Within MACE-MPA-0 (machine-learned potential), intermetallic ZrScRh10 in C2/m is found to have a volume per atom of 15.0 A^3/atom. Within DFT-PBEsol, the zinc titanium nitride ZnTiN2 in I-42d is found to have a volume per atom of 11.8 A^3/atom. LaCuOS in Cmme was studied in DFT-PBEsol, where its volume per atom equals 17.6 A^3/atom. Experiment gives LaCuOS (P4/nmm) a volume of 17.00 Å³/atom (diffraction). MgGeN2 in R3m was studied in DFT-r2SCAN, where its volume per atom equals 11.9 A^3/atom. BaAl2O4 in P6322 (+3% uniaxial strain along [0001]) was studied in rigid-ion Morse (force field), where its volume per atom equals 15.0 A^3/atom. In experiments on unstrained BaAl2O4 (P6322), the volume is 14.88 Å³/atom (diffraction). Within rVV10, C6N6O3 in P63/m (pressurized to 4 GPa) is found to have a volume per atom of 10.9 A^3/atom. SrSbH in P21/m was studied in DFT-r2SCAN, where its volume per atom equals 26.4 A^3/atom. the titanium tantalum antimonide Ti5TaSb2 in P-4m2 was studied in rev-vdW-DF2, where its volume per atom equals 17.9 A^3/atom. Within DFT-PBEsol, rock-salt NaCl in Fm-3m ((110) biaxial strain, ε = +1.6%) is found to have a volume per atom of 22.5 A^3/atom. In the lab, unstrained NaCl (Fm-3m) shows a volume of 22.43 Å³/atom (298 K, diffraction). intermetallic NbNiIrPt in Pmmm was studied in r2SCAN+rVV10, where its volume per atom equals 14.2 A^3/atom. Within SevenNet-l3i5+D3(BJ) (machine-learned potential), Cs2PbBrI3 in Immm ((001) biaxial strain, ε = -0.8%) is found to have a volume per atom of 50.0 A^3/atom. intermetallic Y3ZnIn2Al3 in P-62m was studied in DFT-PBEsol, where its volume per atom equals 21.6 A^3/atom.